Simulation summary

formula, symmetry, lab value, method, result
NaB3O5, P21/c, -, PBE, a-axis length 9.224 Å; unit cell dimension b 11.126 Å; unit-cell parameter c 12.223 Å; β 91.10 deg
CdCl2-type NiCl2, R-3m, "a = 3.483, c = 17.4 Å (diffraction)", r2SCAN, a-axis length 3.469 Å; unit-cell parameter c 17.983 Å
CoPS3, C2/m, a = 5.901 Å (on the paper's own axes), vdW-DF-cx, a-axis length 5.781 Å; unit cell dimension b 9.958 Å; unit-cell parameter c 6.209 Å; β 107.53 deg
BaAl4Se7, Pc, -, optB86b-vdW, a-axis length 7.666 Å; unit cell dimension b 6.535 Å; unit-cell parameter c 14.709 Å; β 121.22 deg